DFT-PBEsol run on BaSr2Ca3 [P4/mmm] finished: cell volume per atom = 46.9 Å3/atom
mBJ run on Cd1 Cs2 H1 Sb1 [No. 11] finished: median of the optical transition energies = 4.273 eV
mBJ run on C10H22 [P-1], at 1 GPa finished: CBM effective mass = 1.04 m0
r²SCANh run on zinc germanate (Zn2GeO4) [No. 122] finished: calculated bandgap energy = 3.46 eV [observed: Zn2GeO4 (R-3): band gap = 4.68 eV]
DFT-r2SCAN run on Ni1 O2 Zn1 [No. 160], spins up-up-down-down finished: net magnetization = 0.00 μB per atom
DFT (LDA) run on TiNbMoCu [Pmmm], +1.5% biaxial strain in the (001) plane finished: D(E) averaged from about 0.4 eV below to about 0.4 eV above E_F = 0.908 states/eV per atom
rVV10 run on I1 Np1 O1 [No. 129] finished: cell volume per atom = 25.0 Å3/atom [observed: volume = 25.14 Å³/atom (diffraction)]
PET-OMat-S (machine-learned potential) run on Co1 Fe3 Ir1 Pd1 [No. 156] finished: bulk elastic modulus = 168 GPa
DFT-HSE06 run on ordered ZnGa0.5Al0.5 [No. 12], +2.4% biaxial strain in the (001) plane finished: average in-plane stress (σ_xx + σ_yy)/2 (tensile > 0) = 2.111 GPa
DFT-HSE06 run on Ni1 Pd1 Si2 [No. 11], at 6 GPa finished: D(E) averaged from about 0.2 eV below to about 0.2 eV above E_F = 0.245 states/eV per atom
DFT-r2SCAN run on ordered PbHgSe0.5Te1.5 [No. 25] finished: D(E) averaged from about 0.2 eV below to about 0.2 eV above E_F = 0.313 states/eV per atom
DFT-r2SCAN run on GeSb2S4 [I-4m2] finished: volumetric mass density = 4.588 g/cm3, nearest-neighbor distance averaged over all atoms = 2.699 angstrom, lattice constant a = 5.455 angstrom, lattice parameter c = 10.81 angstrom, average first-shell bond length around the S site = 2.719 angstrom
DFT-r2SCAN run on Cu1 F5 Hg1 [No. 12] (remark: doubtful) finished: formation energy from the elements = -1.59 eV atom⁻¹
mBEEF run on Al4 Fe3 Mn2 [No. 164], at 8 GPa (remark: doubtful: the cells may be in different spin or electronic states, so their differences needn't come from the stated change) finished: net magnetization = 0.96 μB per atom
DFT-HSE06 run on NbSe [P63/mmc], on the lattice of NbS finished: D(E) averaged from about 0.2 eV below to about 0.2 eV above E_F = 0.475 states/eV per atom, mean carrier speed at the Fermi energy = 7.121 10⁵ m/s
r²SCAN+SOC run on Ti2MoGe6 [C222], -1% biaxial strain in the (001) plane finished: cell volume per atom = 15.2 Å3/atom
SCAN+rVV10 run on As4 Ge1 S1 Te6 [No. 164], +0.5% biaxial strain in the (0001) plane finished: elastic strain energy = 0.390 meV atom⁻¹, average in-plane stress (σ_xx + σ_yy)/2 (tensile > 0) = 0.514 GPa
GFN1-xTB (tight binding) run on Pd8 Tl1 [No. 139] finished: stiffness matrix element C44 = 34.03 GPa, polycrystalline Poisson's ratio ν (Hill average) = 0.416, v_L (polycrystal) = 3.569 km/s, transverse wave speed c_T in a polycrystalline solid = 1.351 km/s, Θ_D (elastic) = 179.2 K
PET-OMat-S (machine-learned potential) run on Co2 Fe3 Ni6 Pd1 [No. 6] finished: min. optical phonon freq. at Γ (imag. as negative) = 102.1 cm^-1
DFT-r2SCAN run on BaZrGeO5 [C2/c] finished: lattice constant a = 7.158 angstrom, b-axis length = 9.602 angstrom, lattice parameter c = 7.642 angstrom, volumetric mass density = 5.255 g/cm3, nearest-neighbor distance averaged over all atoms = 1.930 angstrom, angle between the a and c axes of the conventional cell = 113.5 degrees
DFT-r2SCAN run on Ge1 In2 S4 [No. 119] finished: volumetric mass density = 4.724 g/cm3, nearest-neighbor distance averaged over all atoms = 2.549 angstrom, lattice constant a = 5.411 angstrom, lattice parameter c = 10.34 angstrom, ⟨d⟩ from the In site to its 6 NNs = 2.650 angstrom
PET-MAD-S 1.6 (machine-learned potential) run on MgCdS2 [P3m1] (remark: without LO-TO splitting) finished: top zone-centre optical mode = 331 cm^-1
DFT-HSE06 run on Ag1 Al1 Mo8 Nb4 Ti2 [No. 12], +0.8% uniaxial strain along [100] finished: cell volume per atom = 16.1 Å3/atom
DFT-PBEsol run on U2Ta [P6/mmm] finished: cell volume per atom = 18.6 Å3/atom